Simulation summary

| Formula | Space group | experiment | Method | Scattering efficiency S of the strongest band at Raman shifts above 50 cm⁻¹ [10⁻⁹ per cm and steradian] | Raman efficiency summed over all non-longitudinal modes above 50 cm⁻¹ [10⁻⁹ per cm and steradian] | Fraction of the total integrated Raman intensity in the strongest peak [%] | Highest Γ-point phonon frequency without LO–TO splitting [cm^-1] |
|---|---|---|---|---|---|---|---|
| ZnSe | P6222 | ZnSe (zinc blende, F-43m): highest zone-centre phonon 205 cm⁻¹ (powder, 300 K, Raman scattering) | r2SCAN+D3 | 498.8 | 1186.6 | 42 | 237 |
| MgZrB₂O₆ | No. 148 | - | r²SCAN | 66.5 | 209.6 | 32 | 1240 |
| V₂Hg₃O₈ | No. 64 | - | r²SCAN | 394.7 | 1702.6 | 23 | 898 |